As measured, the (001) surface of TaC (Fm-3m) has a work function of 4.3 eV ((001) face, experiment quoted from Aizawa). revPBE predicts that the (001) surface of rock-salt TaC in Fm-3m (8.9 Å film) has an E_vac − E_F of 3.42 eV. DFT-PBE gives a VMn(110) slab in Pm-3m (thickness t = 11.9 Å) (remark: doubtful) an E_vac − E_F of 4.45 eV. DFT-PBE gives the (101) surface of CoNiSi4 in P4/mmm (12.4 Å film) an E_vac − E_F of 4.93 eV. DFT-PBEsol predicts that a ZrNbC2(11-20) slab in R-3m (thickness t = 9.6 Å) has an E_vac − E_F of 3.56 eV. DFT (LDA) gives a slab cut parallel to the (11-20) plane of PdAu (thickness ≈ 8 Å, Zn substituted for the outermost Au) an E_vac − E_F of 4.97 eV. DFT-PBEsol gives a slab cut parallel to the (110) plane of RuNiAl2 (with a thickness of about 10 Å) an E_vac − E_F of 4.88 eV. DFT-PBE predicts that a TaNbC2(11-20) slab in P-6m2 (thickness t = 9.3 Å) has an E_vac − E_F of 4.07 eV. Measurements on Fe (Im-3m) find a work function of 4.4 eV ((001) face, approximate value). DFT-PBEsol predicts that the (001) surface of Fe in Fm-3m (18.7 Å film) (remark: doubtful) has an E_vac − E_F of 5.05 eV.